First-principles data

According to PBE, TiZrO4 (Cmmm) has a computed min. direct gap of 2.223 eV. Experiment gives TiZrO4 (alloy, Pbcn) a band gap of 3.65 eV (diffuse reflectance at room temperature).
At the r2SCAN level, Ge3Si (P-3m1) (under uniaxial strain of +1.6% in the [0001] direction) shows a computed min. direct gap of 0.739 eV.
At the GW (G₀W₀@PBE) level, wurtzite GaAs (P63mc) shows a computed min. direct gap of 1.375 eV. In experiments on GaAs (zincblende, F-43m), the band gap is 1.4 eV.
At the PBEsol level, zinc-blende AlP (F-43m) (-0.5% biaxial strain in the (110) plane) shows a computed min. direct gap of 3.174 eV. In experiments on unstrained AlP (F-43m), the smallest direct gap is 3.6 eV (298 K).
At the LDA level, KLiHI (P4mm) (-1.5% biaxial strain in the (100) plane) shows a computed min. direct gap of 3.585 eV.
At the LDA+U level, CrK2O4 (Cmcm) (lattice fixed to that of Ag2CrO4) shows a computed min. direct gap of 3.100 eV.
According to HSE06@PBE, SnK2Br6 (Fm-3m) (pressurized to 2 GPa) has a computed min. direct gap of 1.737 eV.
At the HSEsol level, ZrSrO3 (Pm-3m) (lattice fixed to that of SrRuO3) shows a computed min. direct gap of 5.194 eV.
At the mBJ level, HgMgAg2As2S6 (P1) (under uniaxial strain of +0.75% in the [100] direction) shows a computed min. direct gap of 2.220 eV.
According to PBEsol0, rock-salt PbSe (Fm-3m) has a computed min. direct gap of 1.048 eV. Experiment gives it a smallest direct gap of 0.29 eV (rocksalt, 300 K).
According to r2SCAN, CsCl-type KCl (lattice fixed to that of TlCl) has a computed min. direct gap of 5.778 eV. Experiment gives unstrained KCl (Fm-3m) a band gap of 8.4 eV (direct).
At the r²SCANh level, SnZrBa2O6 (P4/mmm) (pressurized to 8 GPa) shows a computed min. direct gap of 5.749 eV. In experiments on BaZr0.5Sn0.5O3 (alloy, Pm-3m) at ambient pressure, the band gap is 4.2 eV (UV-vis diffuse reflectance at room temperature).
At the HSE06 level, tausonite (TiSrO3) (under uniaxial strain of +1% in the [111] direction) shows a computed min. direct gap of 3.726 eV. As measured, unstrained TiSrO3 (cubic perovskite, Pm-3m) has a smallest direct gap of 3.75 eV.
At the HSEsol level, a sheet of Ga4Se3S (+1% biaxial strain in its plane) shows a computed min. direct gap of 2.927 eV.
At the HSEsol level, Sb2STe2 (R3m) shows a computed min. direct gap of 0.671 eV.
At the PBEsol level, ZrGeO4 (P-4m2) shows a computed min. direct gap of 1.117 eV.